Computed values

HSE06 predicts that lithium silver oxide (LiAgO) (I4/mmm) has a calculated least direct gap of 3.03 eV. HSE06 predicts that Al4GeO8 (C2/m) has a calculated least direct gap of 5.99 eV. r²SCAN+U gives V2O3 (Ibca) a calculated least direct gap of 0.93 eV. Experimentally, V2O3 (monoclinic, C2/c) has an optical gap of 0.66 eV (low-temperature insulating phase). HSE06 predicts that calcium tin oxide (Ca$_{2}$SnO$_{4}$) (Pbam) has a calculated least direct gap of 4.57 eV. Experimentally, it has a band gap of 5.05 eV. HSE06 predicts that strontium magnesium gallium nitride (SrMg$_{2}$Ga$_{2}$N$_{4}$) (C2/m) has a calculated least direct gap of 2.83 eV. HSE06 predicts that trigonal Cs3PrSb2O6 (P-3m1) (remark: 4f levels left out) has a calculated least direct gap of 3.94 eV. HSE06 predicts that BaTi2O5 (Pnma) has a calculated least direct gap of 4.74 eV and a calculated band gap with spin-orbit coupling of 4.53 eV. In experiments on BaTi2O5 (C2), the band gap is 3.4 eV (single crystal, optical absorption edge). HSE06 gives AlSi$_{6}$P (R3m) a calculated least direct gap of 0.54 eV.